Q: What does PBE+D3(BJ) give for body-centered tetragonal ZnO?
A: The E_f is -1.4 eV atom⁻¹.
When ZnO (wurtzite, P63mc) is measured, the formation enthalpy is -83.17 kcal/mol.

Task: estimate the PET-OMat-S (machine-learned potential) result for CuCrTe2 [P-3m1].
Answer: E_f -0.1 eV atom⁻¹

Task: estimate the PBE+U result for monoclinic MnCoGeO₄ [C2/m, no. 12].
Answer: E_f -1.9 eV atom⁻¹

Task: estimate the LDA result for tetragonal Pb₂TiRuO₆ [P4/mmm, no. 123].
Answer: E_f -1.9 eV atom⁻¹

Q: What does GGA-PBE give for orthorhombic Cs₂Au₂Br₅Cl [Fmm2, no. 42]?
A: The E_f is -1.0 eV atom⁻¹.

Task: estimate the GGA-PBEsol result for Ni4AuCuSn2 [R-3m].
Answer: E_f -0.2 eV atom⁻¹

Task: estimate the MACE-MPA-0 (machine-learned potential) result for orthorhombic Fe₃MnNi₂B₆ [Amm2, no. 38].
Answer: E_f -0.3 eV atom⁻¹

Task: estimate the r2SCAN+D3(BJ) result for trigonal Ga₄TeSe₃ [P3̄m1, no. 164] (P3̄m1-ordered, unlike-pair fraction 17%).
Answer: E_f -0.6 eV atom⁻¹

Task: estimate the r2SCAN+D4 result for α-AgF₂ (remark: doubtful: it includes the strain energy of another functional's geometry).
Answer: E_f -1.3 eV atom⁻¹
Experiment gives it a formation enthalpy of -354 kJ/mol (298.15 K).

Task: estimate the AM05 result for Sn3In2O6 [I4/mmm] (remark: doubtful: it includes the strain energy of another functional's geometry).
Answer: E_f -1.0 eV atom⁻¹

Q: What does PET-OMat-S (machine-learned potential) give for rhombohedral Pb₅S₂Se₃ [R3̄m, no. 166]?
A: The E_f is -0.6 eV atom⁻¹.

Task: estimate the GGA-PBE result for hexagonal ZnTe [P6₄22, no. 181].
Answer: E_f -0.3 eV atom⁻¹
Measurements on ZnTe (F-43m) find a formation enthalpy of -28.5 kcal/mol (298 K).

Q: What does rev-vdW-DF2 give for trigonal W₂MoNbS₈ [P3m1, no. 156] (remark: doubtful: it includes the strain energy of another functional's geometry)?
A: The E_f is -1.1 eV atom⁻¹.

Q: What does GGA-PBEsol give for monoclinic RuCo [C2/m, no. 12] (remark: doubtful: it includes the strain energy of another functional's geometry)?
A: The E_f is 0.1 eV atom⁻¹.

Q: What does PBE+U give for Li2FeVF7 [Imm2]?
A: The E_f is -3.0 eV atom⁻¹.

Task: estimate the LAK result for orthorhombic Sn₃ZnO₄ [Cmmm, no. 65] (remark: doubtful: it includes the strain energy of another functional's geometry).
Answer: E_f -0.9 eV atom⁻¹

Task: estimate the PBEsol+D3(BJ) result for Al4TeSe2S [P3m1] (remark: doubtful: it includes the strain energy of another functional's geometry).
Answer: E_f -0.5 eV atom⁻¹

Q: What does LDA give for trigonal Zr₂Ta [P3m1, no. 156]?
A: The E_f is 0.1 eV atom⁻¹.

Q: What does r2SCAN+D3(BJ) give for rhombohedral InTe [R3m, no. 160] (remark: doubtful: it includes the strain energy of another functional's geometry)?
A: The E_f is -0.4 eV atom⁻¹.
When InTe (I4/mcm) is measured, the formation enthalpy is -71.2 kJ/mol (298.15 K, direct synthesis in a calorimetric bomb).

Task: estimate the LDA result for Sn5S3Se7 [Cm] (remark: doubtful: it includes the strain energy of another functional's geometry).
Answer: E_f -0.4 eV atom⁻¹

Task: estimate the LAK result for cubic Ir₄ZrGa₃ [Im3̄m, no. 229].
Answer: E_f -0.6 eV atom⁻¹

Q: What does LDA give for Fe4Co3Mn [Im-3m] (remark: doubtful: it includes the strain energy of another functional's geometry)?
A: The E_f is 0.1 eV atom⁻¹.

Task: estimate the MACE-MPA-0 (machine-learned potential) result for tetragonal RuNiAl₂ [P4mm, no. 99].
Answer: E_f -0.7 eV atom⁻¹

Q: What does LDA give for HfZrSi2O8 [I-4m2] (remark: doubtful: it includes the strain energy of another functional's geometry)?
A: The E_f is -3.6 eV atom⁻¹.